Simulation summary

compound  symmetry  case  method  remark  result  expt.
Ga5AlAs4Sb2  P3m1  +1.2% biaxial strain in the (0001) plane  DFT-r2SCAN  -  energy relative to the unstrained cell 3.078 meV/atom; mean in-plane stress, positive in tension 1.733 GPa  -
orthorhombic Ag2FeSnS4  Fmm2, orthorhombic  ε_biax = +1% in the (001) plane  DFT-PBEsol  -  volume 22 Å³ per atom  unstrained Ag2FeSnS4 (I-42m): volume = 22.57 Å³/atom (diffraction)
AgIn3As2Te2  P-4m2  -  PBE0  doubtful: the run may have ended in a false, metastable or unconverged electronic or spin state  calculated band gap 0.0 eV  -
Sn2Ge5Se7  R-3m  -  DFT-PBEsol  -  volume 23 Å³ per atom  -
C16H22O8  P-1  at 3 GPa  GW (G₀W₀@r2SCAN)  -  calculated smallest direct gap 5.126 eV  -
monoclinic Ba2PbO2S2  P2_1/m, monoclinic  -  evGW0@r2SCAN  -  calculated band gap 2.5 eV  -
rhombohedral Pd6S  R-3m, rhombohedral  -  RPA@r2SCAN  -  energy of formation 0.0 eV per atom  -
Y4Ir7Ge6  Im-3m  -  PET-OMAD-S (machine-learned potential)  -  volume 17 Å³ per atom  -